Cu₂O₂Sr (space group I4₁/amd) | TM | formation energy -1.37 eV atom⁻¹
Bi4SeS3Te2 (space group Pm) | HSE06+D3(BJ) | electron effective mass 0.16 m₀
AgF₆Na (space group R-3), +1% [1-100] uniaxial strain | r2SCAN meta-GGA (remark: without LO-TO splitting) | ω_max(Γ) 636 cm^-1
ErKPo₂ (space group P6₃/mmc) | DFT (PBEsol) | magnetization M 0.68 μB/atom
BaPtO3 (space group Cmcm) | DFT (PBEsol) | θ_D from elastic constants 363.8 K
strontium metavanadate (space group C2/m), +0.8% (010) biaxial strain | DFT (PBEsol) | calculated smallest direct gap 2.668 eV
AuNbScTi (space group P4mm) | PET-OMat-S (machine-learned potential) (remark: without LO-TO splitting) | ω_max(Γ) 240 cm^-1
beta-mercury(II) sulfide, +0.5% [001] uniaxial strain | HSE06 hybrid DFT | calculated band gap 0.40 eV; vs experimental value: HgS (F-43m): optical gap = 0.54 eV (film, absorption edge from transmission and reflection)
Au2CaSiSe2Te2 (space group C2) | DFT-LDA (remark: doubtful: it includes the strain energy of another functional's geometry) | formation energy -0.46 eV atom⁻¹
CaCu₂GaSi (space group I4mm), in the CaRh₂GaSi lattice | r2SCAN meta-GGA | ab-plane electron-phonon resistivity at 300 K 17.60 micro-ohm cm | phonon-induced electrical resistivity in the c direction at 300 K 11.51 micro-ohm cm | EPC constant λ 0.476 | conduction-electron mean free path at 300 K 7.662 nm
CaEuSn₄ (space group P2/m) | HISS (remark: doubtful: it relaxed to a cell whose proportions differ from the given one's by over 8%) | calculated band gap 0.00 eV
YNiRh (space group P-6m2) | r2SCAN meta-GGA | B_0 123 GPa
La₂MgO₄ (space group Imma), in the MgY₂O₄ lattice | vdW-DF-cx | calculated band gap 2.24 eV
Au3VSe4 (space group P-43m) | HSE06 hybrid DFT | min. optical phonon freq. at Γ (imag. as negative) 29.39 cm^-1
Ga₃PSb₂ (space group P3m1) | r2SCAN meta-GGA | formation energy -0.24 eV atom⁻¹
Ag2CrO2 (space group P-3m1) | DFT (PBEsol) | mean density of states in a window of roughly ±0.2 eV centred on E_F 0.508 states/eV per atom | spin polarization near the Fermi level 87.94 % | highest spin moment of any atom 2.303 μB
Rb3BiSe4 (space group I-43m) | evGW0@PBEsol | calculated band gap 2.39 eV
CsN₄RbV₂ (space group F-43m) | optB88-vdW | volume per atom 18.2 Å^3/atom
SnGe3C2 (space group P3m1), at 5 GPa | WC | volume per atom 16.2 Å^3/atom
As₂P₁₀Ru₃ (space group P1) | DFT (PBEsol) | S-wave velocity of the polycrystalline material 4.386 km/s | θ_D from elastic constants 575.5 K
AlAsO₆Sr₂ (space group Fm-3m) | HSE06 hybrid DFT | min. optical phonon freq. at Γ (imag. as negative) 135.9 cm^-1
CdMgSe₃TeZn₂ (space group Cm), under +2.25% shear between [010] and [001] | PET-MAD-S 1.6+D3(BJ) (machine-learned potential) | E_strained − E_unstrained 0.884 meV per atom | shear stress 0.501 GPa
W2TaB2 (space group P4/mbm) | SevenNet-0 (machine-learned potential) | G_H 71.67 GPa | modulus of elasticity (Hill average) 199.0 GPa | C11 365.9 GPa | C12 256.1 GPa | C13 263.1 GPa | C33 385.9 GPa
C₃TaV₅ (space group R3) | r2SCAN meta-GGA | formation energy -0.59 eV atom⁻¹